DFT results

| Formula | Space group | System | Theory | Remark | Result | experiment |
|---|---|---|---|---|---|---|
| Pt3 Se5 Te1 | P31m, No. 157 | -3% uniaxial strain parallel to [11-20] | rev-vdW-DF2 | - | mean transverse strain 1.350 % | - |
| ferroelectric LiNbO₃ | R3c, No. 161 | -3% uniaxial strain parallel to [11-20] | DFT-PBEsol | - | theoretical smallest direct gap 3.410 eV | unstrained LiNbO3 (R3c): smallest direct gap 3.9 eV (single crystal, 298 K, direct transition) |
| Cd2 Hg3 S3 Te3 Zn1 | Cm, No. 8 | (001) plane strained biaxially by +1% | WC | - | theoretical band gap 0.00 eV | - |
| Ag1 Bi1 K2 | Cmcm, No. 63 | +1.5% uniaxial strain parallel to [100] | GLLB-SC | - | electron effective mass 0.21 m_e | - |
| Fe1 Ni1 Pt1 W1 | P4mm, No. 99 | - | DFT-PBE | - | density 14.99 g/cm³; mean distance to the nearest neighbour 2.610 Å; lattice constant a 2.701 Å; lattice constant c 7.491 Å; mean distance from the W site to its 12 nearest neighbours 2.715 Å | - |
| Ba1 Co2 La1 O6 | P4/mmm, No. 123 | - | DFT-PBEsol | - | density of states within about 0.2 eV of the Fermi level 0.812 states/eV per atom; spin polarisation near the Fermi level -77.89 % | - |
| trigonal Te | P3121 | +1% biaxial strain in the (10-10) plane | PBEsol+D3 | without LO-TO splitting | highest zone-center phonon 123 cm-1 | unstrained Te (hexagonal (trigonal) tellurium, P3121): highest zone-centre phonon 141.1 cm⁻¹ (Raman) |
| Ca1 H2 O2 | - | two-dimensional structure, keeping the CdH₂O₂ lattice | DFT-PBEsol | - | theoretical smallest direct gap 3.701 eV | - |
| Ge2 Ni3 Pt1 Si2 | Pm, No. 6 | - | DFT (LDA) | - | density of states within about 0.2 eV of the Fermi level 0.287 states/eV per atom | - |
| Al3 Ge2 | P4/mbm, No. 127 | - | DFT-PBE | doubtful: it relaxed to a cell whose proportions differ from the given one's by over 8% | formation energy 0.17 eV/atom | - |
| O5 Ta1 V1 | P2₁/m, No. 11 | +2.25% [010]/[001] shear strain | DFT-PBE | - | theoretical smallest direct gap 1.663 eV | - |
| W2SSe3 | Pmn21 | -2.25% biaxial strain in the (001) plane | GFN1-xTB (tight binding) | - | theoretical band gap 1.36 eV | - |
| A15 Nb₃Pb | - | - | LAK | - | density of states within about 0.2 eV of the Fermi level 1.219 states/eV per atom | - |
| In2AsN | P-4m2 | -1% biaxial strain in the (001) plane | vdW-DF | - | theoretical band gap 0.00 eV | - |
| fcc Pd | - | - | DFT-PBE | - | density of states within about 0.2 eV of the Fermi level 2.264 states/eV per atom; mean Fermi velocity 2.740 10⁵ m/s; Drude plasma energy (mean over directions) 7.003 eV; resistivity times mean free path, ρλ (mean over directions) 4.354 10⁻¹⁶ Ω m² | plasma energy 5.5 eV |
| Cr1 Mo3 N4 | P-6m2, No. 187 | (0001) plane strained biaxially by +0.8% | DFT-PBE | - | density of states within about 0.2 eV of the Fermi level 0.561 states/eV per atom; energy relative to the unstrained cell 2.488 meV/atom; mean in-plane stress, positive in tension 5.180 GPa | - |
| perovskite TlMnF₃ | - | uniaxially strained by +2.25% along [001], zero transverse strain | DFT (LDA) | - | hole mass (harmonic mean over directions) 3.132 m_e; largest spin moment on one atom 4.774 μB | unstrained TlMnF3 (Pm-3m): ordered moment 4.9 μB (for Mn, neutron powder diffraction) |
| TiPdSi2 | Pmc21 | - | DFT-PBEsol | - | volume 14.5 Å³/atom | - |
| Al1 Ni1 | R-3m, No. 166 | - | DFT-PBE | - | volume 13.1 Å³/atom | Al1 Ni1 (Pm-3m): volume 11.96 Å³/atom (diffraction) |
| Al1 Ga1 In2 N4 | Cm, No. 8 | - | PBE0@PBE | - | theoretical smallest direct gap 2.337 eV | - |
| Pt2Ir2GeSi3 | Pm | - | DFT-PBE | doubtful: it includes the strain energy of another functional's geometry | formation energy -0.62 eV/atom | - |
| Cd1 Hg2 Te3 | Imm2, No. 44 | - | PBE0 | - | theoretical smallest direct gap 0.979 eV | - |
| Au3 In3 N2 Sb2 | P4mm, No. 99 | pressure: 2 GPa | DFT-PBEsol | - | lattice constant a 4.281 Å; lattice constant c 10.67 Å; density 10.25 g/cm³; mean distance to the nearest neighbour 2.369 Å; shortest distance from Sb to its first shell of neighbours 3.027 Å; longest distance from Sb to its first shell of neighbours 3.784 Å | - |
| Ga1 Nb1 O6 Pb2 | P4/mmm, No. 123 | - | MACE-MPA-0 (machine-learned potential) | - | shear modulus (Hill average) 73.49 GPa; Young's modulus (Hill average) 191.2 GPa; elastic constant C11 280.0 GPa; elastic constant C12 104.0 GPa; elastic constant C13 110.6 GPa; elastic constant C33 235.9 GPa | - |